Computed values

Calculations on InSb2S4Cl (space group C2/m) (on the r2SCAN+rVV10 structure) with HSE06 yield a calculated bandgap of 2.20 eV. As measured, InSb2S4Cl (C2/m) has a band gap of 1.8 eV (UV-vis diffuse reflectance).

Calculations on FeCr2O4 (space group Fd-3m) with revTPSS yield a calculated bandgap of 0.44 eV. As measured, FeCr2O4 (Fddd) has a band gap of 2.5 eV (single crystal, 10 K, optical conductivity onset from reflectivity).

With HSE06, we obtain for chalcopyrite zinc germanium arsenide (space group I-42d) (on the r2SCAN structure) a calculated bandgap of 1.04 eV. In experiments on ZnGeAs2 (I-42d), the band gap is 1.15 eV (chalcopyrite, at Γ).

With B3LYP, we obtain for niobium pentaiodide (space group P-1) (remark: it relaxed far from the starting structure) a calculated bandgap of 2.24 eV. When NbI5 (phase not stated) is measured, the band gap is 1.0 eV.

With B3LYP, we obtain for PbCl2-type stannous chloride (remark: it relaxed far from the starting structure) a calculated bandgap of 4.36 eV. Experiment gives SnCl2 (Pnma) a band gap of 3.9 eV.

With r2SCAN, we obtain for alpha-niobium dioxide (space group I41/a) a calculated bandgap of 0.70 eV. As measured, it has a band gap of 0.88 eV.

With HSE06 with spin-orbit coupling, we obtain for cesium arsenide (space group P63cm) (on the r2SCAN+rVV10 structure) a calculated bandgap of 0.65 eV.

With QSGW, we obtain for orthorhombic Ba2SiO4 (space group Pnma) (on the r2SCAN structure) a calculated bandgap of 8.99 eV.